Simulation summary

Compound & Symmetry & System & measured & Theory & Atomic volume [Å³/atom] \\
\hline
tetragonal RaPbBr4 & P4/mmm, no. 123 & - & - & r²SCAN+rVV10 & 36.3 \\
LiVSe2 & P63/mmc & - & - & DFT (r2SCAN) & 17.9 \\
cubic LiSr2CuH6 & Fm-3m, no. 225 & - & - & r²SCAN+rVV10 & 10.6 \\
trigonal As2Te & P-3m1, no. 164 & no spin & - & r²SCAN+D4 & 23.3 \\
TiTa2 & I4/mmm & - & - & DFT (r2SCAN) & 17.7 \\
BaMg4Si2H2 & P42/mnm & - & - & DFT (r2SCAN) & 19.0 \\
hexagonal CuTh2PN2 & P6_3/mmc, no. 194 & - & - & DFT (r2SCAN) & 17.5 \\
Na3Hg6Sn4F23 & P1 & - & - & DFT (r2SCAN) & 17.2 \\
rhombohedral (H3O)PbI3 & R3, no. 146 & - & - & DFT (r2SCAN) & 29.3 \\
ScCr3Se4S2 & P-1 & - & - & hybrid DFT (HSE06) & 20.6 \\
triclinic HfTeI & P-1, no. 2 & - & - & r²SCAN+rVV10 & 31.9 \\
hexagonal K3Ta3O6(BO3)2 & P-62m, no. 189 & - & volume 13.02 Å³/atom (diffraction) & r²SCAN+rVV10 & 13.0 \\
orthorhombic TmTl9 & Cmmm, no. 65 & - & - & DFT (r2SCAN) & 28.6 \\
monoclinic PdV2S6 & C2/m, no. 12 & - & - & r²SCAN+rVV10 & 17.6 \\
Rh3TlSn2 & P6/mmm & - & - & DFT (r2SCAN) & 19.8 \\
MoTe2O7 & Pmn21 & - & MoTe2O7 (P21/c): volume 14.51 Å³/atom (diffraction) & r²SCAN+D4 & 15.9 \\